DFT results

Compound  Space group  Case  Method  Remark  Result  experiment
Hf2Zr2WC5  R-3m  (0001) plane strained biaxially by -1%  GGA-PBEsol  -  volume 12 Å³/atom  -
body-centered cubic Mo  -  -  GGA-PBE  -  bulk modulus 258 GPa  bulk modulus 272.5 GPa (bcc)
FePtSb  P-62m  at 6 GPa  GGA-PBE  -  density of states within about 0.2 eV of the Fermi level 1.093 states/eV per atom; spin polarisation near the Fermi level -53.26 %; largest spin moment on one atom 2.431 μB  -
ZrV2N3  P-3m1  -  RPBE  -  density of states within about 0.2 eV of the Fermi level 0.685 states/eV per atom  -
ZrNb2TiSi4  Pmm2  -  PET-OMat-S (machine-learned potential)  -  energy of formation -0.4 eV/atom  -
SnGe3Se4  Pm  +2% uniaxial strain along [100]  GW (G0W0 from PBEsol)  -  computed smallest direct gap 1.210 eV  -
FePS3  C2/m  (001) plane strained biaxially by -1.2%  rev-vdW-DF2  not the ground state  lattice constant a 5.782 Å; lattice constant b 10.18 Å; lattice constant c 6.559 Å; density 3.291 g/cm³; mean distance to the nearest neighbour 2.111 Å; shortest distance from S to its first shell of neighbours 2.026 Å  FePS3 (C2/m): a = 5.934, b = 10.294, c = 6.709 Å (single crystal, single-crystal XRD, on the paper's own axes); unstrained FePS3 (C2/m): density 3.1 g/cm³ (X-ray density, X-ray diffraction)
InAl2P2As  I-4m2  -  GGA-PBEsol  -  lowest optical phonon at the zone centre (negative if imaginary) 78.49 cm⁻¹  -
OsTcO6  P4/mmm  uniaxial [001] strain of +0.5%  GGA-PBEsol  -  density of states within about 0.2 eV of the Fermi level 0.299 states/eV per atom; energy relative to the unstrained cell 0.546 meV/atom; uniaxial stress, positive in tension 2.865 GPa  -
MgMnSSe  Pmm2  at the lattice parameters of MgZnSSe  LDA  -  net moment 1.2 μB/atom  -
ThB12  Fm-3m  -  LDA  -  density of states within about 0.4 eV of the Fermi level 0.133 states/eV per atom  -
ordered MoSe1.5Te0.5  P3m1  (0001) plane strained biaxially by -0.8%  PBE+D3(BJ)  -  strain normal to the (0001) plane 0.338 %  -
TiSiO4  P2  uniaxial [001] strain of -3%  GGA-PBEsol  -  lowest optical phonon at the zone centre (negative if imaginary) 36.72 cm⁻¹  -
Na2CoGeO4  Pmn2_1  FM spin arrangement  GGA-PBEsol  -  volume 13 Å³/atom  Na2CoGeO4 (Pc): volume 13.38 Å³/atom (diffraction)
HfGeSi2O8  I-4m2  -  GGA-PBE  -  mean electron mass 0.36 m_e  -
CdHg2Se3  C222  -  MACE-MPA-0 (machine-learned potential)  -  energy of formation -0.4 eV/atom  -